PBEsol predicts that KCd2Ge2As3 (R-3m, rhombohedral) has a cell volume per atom of 25.6 Å^3/atom.

PBEsol gives ordered SnS0.2Te0.8 (Imm2, orthorhombic) (under 2 GPa pressure) a cell volume per atom of 28.8 Å^3/atom.

HSE06 predicts that aluminum monoxide (AlO) (Imm2, orthorhombic) (-1% biaxial strain parallel to (010)) has a cell volume per atom of 14.4 Å^3/atom.

PET-MAD-S 1.6 (machine-learned potential) predicts that YGa3 (Pm-3m, cubic) (-1% biaxial strain parallel to (001)) has a cell volume per atom of 19.0 Å^3/atom.

PET-OMat-S (machine-learned potential) gives TiRuRhTl (F-43m, cubic) a cell volume per atom of 16.2 Å^3/atom.

r2SCAN predicts that NaAgGaAlO4 (I-4, tetragonal) (I-4-type order, 100% pairs of dissimilar atoms) has a cell volume per atom of 12.9 Å^3/atom.

LDA gives CdHfN2 (P3m1, trigonal) a cell volume per atom of 13.1 Å^3/atom.

r2SCAN+D3(BJ) gives F (R-3m) (at 8 GPa) (remark: doubtful: two programs disagree under rVV10) a cell volume per atom of 10.3 Å^3/atom.

WC predicts that CaCd2S3 (C2/m) has a cell volume per atom of 20.7 Å^3/atom.

MS0 gives chromium monoboride (CrB) (P6_3/mmc, hexagonal) a cell volume per atom of 8.9 Å^3/atom. In experiments on CrB (Cmcm), the volume is 8.55 Å³/atom (diffraction).

EAM (force field) gives Ti5Mo4Al (P4/mmm, tetragonal) a cell volume per atom of 16.7 Å^3/atom.

PBEsol predicts that Rh5Ni (P4/mmm, tetragonal) has a cell volume per atom of 13.0 Å^3/atom.

SevenNet-l3i5 (machine-learned potential) predicts that TaRhCu2 (Pmmn, orthorhombic) has a cell volume per atom of 13.8 Å^3/atom.

MACE-MPA-0 (machine-learned potential) gives KHgSe (C2/m, monoclinic) a cell volume per atom of 32.0 Å^3/atom.

EAM (force field) gives Ta4Au (Fmmm, orthorhombic) (+1.6% biaxial strain parallel to (001)) (remark: doubtful: it relaxed to a cell whose proportions differ from the given one's by over 8%) a cell volume per atom of 18.5 Å^3/atom.

PBEsol gives Zr3PbC (Cmcm, orthorhombic) (+0.8% biaxial strain parallel to (010)) a cell volume per atom of 19.1 Å^3/atom.

optB88-vdW predicts that AuAlTiSe4 (I-4, tetragonal) has a cell volume per atom of 26.1 Å^3/atom.

PET-OMat-S (machine-learned potential) gives Al6BP7 (R3m) a cell volume per atom of 19.6 Å^3/atom.

r2SCAN predicts that chalcopyrite ZnGeAs2 (I-42d) has a cell volume per atom of 22.6 Å^3/atom. When it is measured, the volume is 22.40 Å³/atom (diffraction).

r2SCAN gives palmierite-type strontium orthovanadate (uniaxial strain ∥ [1-100]: +0.75%) a cell volume per atom of 14.2 Å^3/atom. Measurements on unstrained Sr3V2O8 (R-3m) find a volume of 14.10 Å³/atom (diffraction).

r2SCAN gives Sr2PbB3P3O15 (C2, monoclinic) (uniaxial strain ∥ [100]: +1%) a cell volume per atom of 11.8 Å^3/atom.

r2SCAN+D3(BJ) gives Mo3SSe5 (Cm, monoclinic) (-0.75% biaxial strain parallel to (001)) a cell volume per atom of 19.8 Å^3/atom.

PET-OMAD-S (machine-learned potential) gives PtSTe (F-43m, cubic) a cell volume per atom of 24.6 Å^3/atom.

PET-OMat-S (machine-learned potential) predicts that Pb2S3 (P2_1/c, monoclinic) (under 0.5 GPa pressure) has a cell volume per atom of 26.2 Å^3/atom.